With PET-OMAD-S (machine-learned potential), we obtain for K4PCl (R-3m) an elastic stiffness coefficient c44 of 6.71 GPa. When Cs (Im-3m) is measured, the C44 is 1.44 GPa (bcc, single crystal, 280 K) and the Poisson's ratio is 0.295 (bcc, 298 K). Calculations on Cs (Im-3m) with DFT (PBE) yield an elastic stiffness coefficient c44 of 1.35 GPa and a VRH Poisson's ratio of 0.357. Measurements on Ag (Fm-3m) find a Poisson's ratio of 0.37 (polycrystal, 295 K). Calculations on Ag (Im-3m) with SCAN yield an elastic stiffness coefficient c44 of 70.14 GPa and a VRH Poisson's ratio of 0.412. Calculations on WTaO4 (P-421m) with PET-OMat-S (machine-learned potential) (remark: doubtful: it relaxed to a cell whose proportions differ from the given one's by over 8%) yield an elastic stiffness coefficient c44 of 62.70 GPa. Calculations on Sn2PbSSe2 (P3m1) with vdW-DF-cx yield an elastic stiffness coefficient c44 of 49.87 GPa, a VRH Poisson's ratio of 0.266, a polycrystalline longitudinal sound velocity of 3.881 km/s, a transverse acoustic velocity v_T in polycrystalline form of 2.190 km/s and a Θ_D (elastic) of 241.4 K. In the lab, SnO (P4/nmm) shows a Debye temperature of 204 K (crystalline, from Sn-119 recoil-free fraction, Mossbauer f-factor). With PBEsol+U, we obtain for SnO (Fm-3m) an elastic stiffness coefficient c44 of 39.30 GPa, a VRH Poisson's ratio of 0.371, a polycrystalline longitudinal sound velocity of 4.619 km/s, a transverse acoustic velocity v_T in polycrystalline form of 2.094 km/s and a Θ_D (elastic) of 277.5 K. Calculations on Pb3CdTe4 (R-3m) with PET-OMat-S (machine-learned potential) yield an elastic stiffness coefficient c44 of 13.92 GPa, a VRH Poisson's ratio of 0.373, a polycrystalline longitudinal sound velocity of 2.623 km/s, a transverse acoustic velocity v_T in polycrystalline form of 1.181 km/s and a Θ_D (elastic) of 122.7 K. With PET-OMat-S (machine-learned potential), we obtain for CrCoO3 (R32) an elastic stiffness coefficient c44 of 143.8 GPa, a VRH Poisson's ratio of 0.256, a polycrystalline longitudinal sound velocity of 8.011 km/s, a transverse acoustic velocity v_T in polycrystalline form of 4.588 km/s and a Θ_D (elastic) of 718.3 K.